{"formula": "NiZr4", "sg": "P-1, triclinic", "xc": "r2SCAN", "remark": "metallic, and in good metals electrons carry most of the heat", "Pugh's ductility index (B/G)": 3.70, "longitudinal elastic wave velocity (v_l) [km s⁻¹]": 4.50, "shear wave velocity [km s⁻¹]": 2.01, "mean sound speed [km s⁻¹]": 2.26, "Debye temperature T_D [K]": 246, "theoretical minimum κ_L [W/m·K]": 0.63}
{"formula": "AuAgSr4N2", "sg": "Amm2, orthorhombic", "xc": "r2SCAN", "remark": "metallic, and in good metals electrons carry most of the heat", "Pugh's ductility index (B/G)": 1.89, "longitudinal elastic wave velocity (v_l) [km s⁻¹]": 3.70, "shear wave velocity [km s⁻¹]": 2.06, "mean sound speed [km s⁻¹]": 2.30, "Debye temperature T_D [K]": 238, "theoretical minimum κ_L [W/m·K]": 0.53}
{"formula": "TiSe2", "sg": "Fd-3m, cubic", "xc": "r2SCAN", "Pugh's ductility index (B/G)": 1.71, "longitudinal elastic wave velocity (v_l) [km s⁻¹]": 4.05, "shear wave velocity [km s⁻¹]": 2.32, "mean sound speed [km s⁻¹]": 2.58, "Debye temperature T_D [K]": 272, "theoretical minimum κ_L [W/m·K]": 0.61, "lab value": "TiSe2 (hexagonal layered, charge density wave state, P-3m1): Debye temperature = 209 K (ceramic, calorimetric, low-temperature heat capacity fit)"}
{"formula": "Ga3La3Si", "sg": "Imm2, orthorhombic", "xc": "r2SCAN", "remark": "metallic, and in good metals electrons carry most of the heat", "Pugh's ductility index (B/G)": 1.43, "longitudinal elastic wave velocity (v_l) [km s⁻¹]": 4.38, "shear wave velocity [km s⁻¹]": 2.64, "mean sound speed [km s⁻¹]": 2.91, "Debye temperature T_D [K]": 294, "theoretical minimum κ_L [W/m·K]": 0.62}
{"formula": "Fe6CaGe6", "sg": "P6/mmm, hexagonal", "xc": "r2SCAN", "remark": "metallic, and in good metals electrons carry most of the heat", "Pugh's ductility index (B/G)": 1.46, "longitudinal elastic wave velocity (v_l) [km s⁻¹]": 5.63, "shear wave velocity [km s⁻¹]": 3.37, "mean sound speed [km s⁻¹]": 3.73, "Debye temperature T_D [K]": 457, "theoretical minimum κ_L [W/m·K]": 1.2}
{"formula": "PtNi2Fe", "sg": "P4/mmm, tetragonal", "xc": "r2SCAN", "remark": "metallic, and in good metals electrons carry most of the heat", "Pugh's ductility index (B/G)": 2.06, "longitudinal elastic wave velocity (v_l) [km s⁻¹]": 5.39, "shear wave velocity [km s⁻¹]": 2.93, "mean sound speed [km s⁻¹]": 3.27, "Debye temperature T_D [K]": 422, "theoretical minimum κ_L [W/m·K]": 1.2}
{"formula": "GaCuPdMg3Y3", "sg": "P-6, hexagonal", "xc": "r2SCAN", "remark": "metallic, and in good metals electrons carry most of the heat", "Pugh's ductility index (B/G)": 2.64, "longitudinal elastic wave velocity (v_l) [km s⁻¹]": 4.53, "shear wave velocity [km s⁻¹]": 2.27, "mean sound speed [km s⁻¹]": 2.55, "Debye temperature T_D [K]": 271, "theoretical minimum κ_L [W/m·K]": 0.65}
{"formula": "Rh4ZrSc3", "sg": "R-3m, rhombohedral", "xc": "r2SCAN", "remark": "metallic, and in good metals electrons carry most of the heat", "Pugh's ductility index (B/G)": 5.77, "longitudinal elastic wave velocity (v_l) [km s⁻¹]": 4.92, "shear wave velocity [km s⁻¹]": 1.85, "mean sound speed [km s⁻¹]": 2.10, "Debye temperature T_D [K]": 243, "theoretical minimum κ_L [W/m·K]": 0.73}
{"formula": "CrPrB4", "sg": "Pbam, orthorhombic", "xc": "r2SCAN", "remark": "metallic, and in good metals electrons carry most of the heat", "Pugh's ductility index (B/G)": 1.04, "longitudinal elastic wave velocity (v_l) [km s⁻¹]": 8.38, "shear wave velocity [km s⁻¹]": 5.44, "mean sound speed [km s⁻¹]": 5.97, "Debye temperature T_D [K]": 806, "theoretical minimum κ_L [W/m·K]": 2.2}
{"formula": "NbCr3Ag2S8", "sg": "C2, monoclinic", "xc": "r2SCAN", "Pugh's ductility index (B/G)": 3.66, "longitudinal elastic wave velocity (v_l) [km s⁻¹]": 5.09, "shear wave velocity [km s⁻¹]": 2.28, "mean sound speed [km s⁻¹]": 2.57, "Debye temperature T_D [K]": 286, "theoretical minimum κ_L [W/m·K]": 0.75}
{"formula": "Zn4AuPt5", "sg": "P4/mmm, tetragonal", "xc": "r2SCAN", "remark": "metallic, and in good metals electrons carry most of the heat", "Pugh's ductility index (B/G)": 3.35, "longitudinal elastic wave velocity (v_l) [km s⁻¹]": 4.13, "shear wave velocity [km s⁻¹]": 1.91, "mean sound speed [km s⁻¹]": 2.15, "Debye temperature T_D [K]": 262, "theoretical minimum κ_L [W/m·K]": 0.74}
{"formula": "Sn2NbTi3", "sg": "Cmmm, orthorhombic", "xc": "r2SCAN", "remark": "metallic, and in good metals electrons carry most of the heat", "Pugh's ductility index (B/G)": 2.29, "longitudinal elastic wave velocity (v_l) [km s⁻¹]": 5.25, "shear wave velocity [km s⁻¹]": 2.76, "mean sound speed [km s⁻¹]": 3.09, "Debye temperature T_D [K]": 348, "theoretical minimum κ_L [W/m·K]": 0.86}
{"formula": "AgLaOS", "sg": "P4bm, tetragonal", "xc": "r2SCAN", "Pugh's ductility index (B/G)": 2.91, "longitudinal elastic wave velocity (v_l) [km s⁻¹]": 4.14, "shear wave velocity [km s⁻¹]": 2.01, "mean sound speed [km s⁻¹]": 2.26, "Debye temperature T_D [K]": 252, "theoretical minimum κ_L [W/m·K]": 0.64}
{"formula": "Sc7GaS5", "sg": "Cmcm", "xc": "r2SCAN", "remark": "metallic, and in good metals electrons carry most of the heat", "Pugh's ductility index (B/G)": 1.81, "longitudinal elastic wave velocity (v_l) [km s⁻¹]": 6.74, "shear wave velocity [km s⁻¹]": 3.80, "mean sound speed [km s⁻¹]": 4.23, "Debye temperature T_D [K]": 475, "theoretical minimum κ_L [W/m·K]": 1.1}
{"formula": "Rh5TiMg4", "sg": "P4/mmm, tetragonal", "xc": "r2SCAN", "remark": "metallic, and in good metals electrons carry most of the heat", "Pugh's ductility index (B/G)": 1.98, "longitudinal elastic wave velocity (v_l) [km s⁻¹]": 5.63, "shear wave velocity [km s⁻¹]": 3.09, "mean sound speed [km s⁻¹]": 3.45, "Debye temperature T_D [K]": 419, "theoretical minimum κ_L [W/m·K]": 1.1}
{"formula": "BiSnY", "sg": "Cmcm, orthorhombic", "xc": "r²SCAN+rVV10", "remark": "metallic, and in good metals electrons carry most of the heat", "Pugh's ductility index (B/G)": 1.79, "longitudinal elastic wave velocity (v_l) [km s⁻¹]": 3.63, "shear wave velocity [km s⁻¹]": 2.05, "mean sound speed [km s⁻¹]": 2.28, "Debye temperature T_D [K]": 224, "theoretical minimum κ_L [W/m·K]": 0.47}
{"formula": "TmCoIn5", "sg": "P4/mmm", "xc": "r2SCAN", "remark": "metallic, and in good metals electrons carry most of the heat", "Pugh's ductility index (B/G)": 2.00, "longitudinal elastic wave velocity (v_l) [km s⁻¹]": 3.86, "shear wave velocity [km s⁻¹]": 2.12, "mean sound speed [km s⁻¹]": 2.36, "Debye temperature T_D [K]": 252, "theoretical minimum κ_L [W/m·K]": 0.58}
{"formula": "Zn2Ir4FeTi", "sg": "P4/mmm, tetragonal", "xc": "r2SCAN", "remark": "metallic, and in good metals electrons carry most of the heat", "Pugh's ductility index (B/G)": 2.20, "longitudinal elastic wave velocity (v_l) [km s⁻¹]": 5.14, "shear wave velocity [km s⁻¹]": 2.73, "mean sound speed [km s⁻¹]": 3.05, "Debye temperature T_D [K]": 379, "theoretical minimum κ_L [W/m·K]": 1.0}
{"formula": "TaV2Sn", "sg": "P4/mmm", "xc": "r2SCAN", "remark": "metallic, and in good metals electrons carry most of the heat", "Pugh's ductility index (B/G)": 1.58, "longitudinal elastic wave velocity (v_l) [km s⁻¹]": 4.87, "shear wave velocity [km s⁻¹]": 2.85, "mean sound speed [km s⁻¹]": 3.16, "Debye temperature T_D [K]": 367, "theoretical minimum κ_L [W/m·K]": 0.90}
{"formula": "Y8C3OS3", "sg": "R-3m, rhombohedral", "xc": "r2SCAN", "remark": "metallic, and in good metals electrons carry most of the heat", "Pugh's ductility index (B/G)": 1.42, "longitudinal elastic wave velocity (v_l) [km s⁻¹]": 6.47, "shear wave velocity [km s⁻¹]": 3.90, "mean sound speed [km s⁻¹]": 4.31, "Debye temperature T_D [K]": 477, "theoretical minimum κ_L [W/m·K]": 1.1}
{"formula": "Ce2Ir7", "sg": "R-3m", "xc": "r2SCAN", "remark": "metallic, and in good metals electrons carry most of the heat", "Pugh's ductility index (B/G)": 2.74, "longitudinal elastic wave velocity (v_l) [km s⁻¹]": 4.53, "shear wave velocity [km s⁻¹]": 2.24, "mean sound speed [km s⁻¹]": 2.52, "Debye temperature T_D [K]": 288, "theoretical minimum κ_L [W/m·K]": 0.74}
{"formula": "MgBi2Te4", "sg": "R-3m, rhombohedral", "xc": "r²SCAN+rVV10", "Pugh's ductility index (B/G)": 1.89, "longitudinal elastic wave velocity (v_l) [km s⁻¹]": 2.79, "shear wave velocity [km s⁻¹]": 1.55, "mean sound speed [km s⁻¹]": 1.73, "Debye temperature T_D [K]": 161, "theoretical minimum κ_L [W/m·K]": 0.32}
{"formula": "NiFeNb", "sg": "Imma, orthorhombic", "xc": "r2SCAN", "remark": "metallic, and in good metals electrons carry most of the heat", "Pugh's ductility index (B/G)": 2.32, "longitudinal elastic wave velocity (v_l) [km s⁻¹]": 5.86, "shear wave velocity [km s⁻¹]": 3.07, "mean sound speed [km s⁻¹]": 3.43, "Debye temperature T_D [K]": 432, "theoretical minimum κ_L [W/m·K]": 1.2}
{"formula": "ZrTeS", "sg": "P3m1", "xc": "r²SCAN+rVV10", "Pugh's ductility index (B/G)": 1.51, "longitudinal elastic wave velocity (v_l) [km s⁻¹]": 3.38, "shear wave velocity [km s⁻¹]": 2.01, "mean sound speed [km s⁻¹]": 2.22, "Debye temperature T_D [K]": 221, "theoretical minimum κ_L [W/m·K]": 0.46}